Computed values

According to DFT (r2SCAN), nickel disilicide (space group Fm-3m) has a B_0 of 164 GPa. According to PET-OMat-S (machine-learned potential), intermetallic RuNiCu₂Al₄ (space group Pmmm) has a lowest q = 0 optical phonon frequency ν_opt (minus sign if imaginary) of 107.6 cm-1. At the B3LYP level, the indium gallium aluminum antimonide InGaAlSb₃ (space group Imm2) (+1% equibiaxial strain in (100)) shows a calculated band-gap energy of 1.04 eV. As measured, ZnO (P63mc) has a C33 of 210.9 GPa (single crystal) and a C44 of 42 GPa (wurtzite). At the PBE+D4 level, wurtzite ZnO (space group P63mc) shows a C33 of 202.4 GPa and a C44 of 35.10 GPa. Experimentally, unstrained ZrSiO4 (zircon, tetragonal, I41/amd) has a highest zone-centre phonon of 1008 cm⁻¹ (Raman spectroscopy). According to DFT (r2SCAN), zircon-type ZrSiO₄ (uniaxially strained by -4.5% along [110], zero transverse strain) (remark: without LO-TO splitting) has a top zone-centre optical mode of 1068 cm-1. According to DFT-PBE, GeNi₈Si₇ (space group Pm) (+4.5% strain applied along the [100] axis) (remark: doubtful) has an E_strain of 6.164 meV per atom. According to DFT (r2SCAN), Sc2TaNbO8 (space group P2) (+4.5% shear strain between [010] and [100]) (remark: doubtful) has a directional harmonic mean hole mass ⟨1/m_h*⟩⁻¹ of 2.851 m_e. According to TPSS, manganese(II) telluride (space group Fm-3m) (spins antiparallel between neighbouring (111) planes) (remark: doubtful: it includes the strain energy of another functional's geometry) has a total energy relative to the ferromagnetically initialized calculation of -120.2 meV per Mn atom. At the DFT-PBE level, a freestanding sheet of tin monoselenide shows an ionization potential of 4.57 eV. At the PBE+D3(BJ) level, Zr2Sn2SSe7 (space group Cm) shows a minimum first-shell distance around S of 2.506 Å and a longest S bond length in the first coordination shell of 2.802 Å. At the DFT-PBEsol level, indium monoselenide (space group I4/mcm) (constrained to the InTe lattice) shows a lowest q = 0 optical phonon frequency ν_opt (minus sign if imaginary) of -48.20 cm-1. At the PBE+D3 level, the indium gallium aluminum antimonide In₂GaAlSb₄ (space group I-4) shows a directional harmonic mean hole mass ⟨1/m_h*⟩⁻¹ of 0.059 m_e. According to DFT-PBEsol, KY2AgO4 (space group C2/m) (-2.4% biaxial strain in the (010) plane, other dimensions held) has a calculated band-gap energy of 2.18 eV. According to DFT (LDA), SnGe3Se8 (space group P-4) (remark: doubtful: it relaxed to a cell whose proportions differ from the given one's by over 8%) has an average electron effective mass of 0.31 m_e. At the Vashishta (force field) level, silicon dioxide (space group Pccn) (ε_biax = +3% in the (100) plane, all other strains zero) shows an E_strain of 6.751 meV per atom and an average in-plane stress (σ_xx + σ_yy)/2 (tensile > 0) of 2.494 GPa. At the PET-OMAD-S (machine-learned potential) level, molybdenum monoarsenide (space group I4₁md) (+1% equibiaxial strain in (001)) shows a volume of 16.0 Å3/atom. At the PBE0@PBE level, cubic spinel zinc thioaluminate shows a calculated lowest direct bandgap of 4.157 eV. According to PET-OMat-S (machine-learned potential), Hf2Zr3CN4 (space group I4mm) (+1% uniaxial strain along [110]) has an E_strain of 1.615 meV per atom and a uniaxial tensile stress (negative in compression) of 4.199 GPa. At the TASK level, WSeTe (space group P63mc) (-1% uniaxial strain along [11-20]) (remark: doubtful) shows an average electron effective mass of 0.43 m_e. At the DFT-PBEsol level, a freestanding sheet of molybdenum trichloride (strained +1.2% along both in-plane axes) shows a net spin moment of 0.25 μ_B/atom. According to DFT-PBEsol, HfZr2CN2 (space group I4mm) (+0.8% biaxial strain in the (001) plane) has a calculated band-gap energy of 0.00 eV. At the GFN1-xTB (tight binding) level, GeSi₂ (space group Cm) (-1% strain applied along the [010] axis) shows a calculated lowest direct bandgap of 0.525 eV. According to DFT-PBEsol, C₂Ge₂Si₃Zr (space group R3m) (under an applied pressure of 16 GPa) has a DOS near E_F (about ±0.2 eV) of 0.336 states/eV per atom. At the hybrid DFT (HSE06) level, SSe₃W₂ (space group P3m1) shows a calculated band-gap energy of 1.34 eV.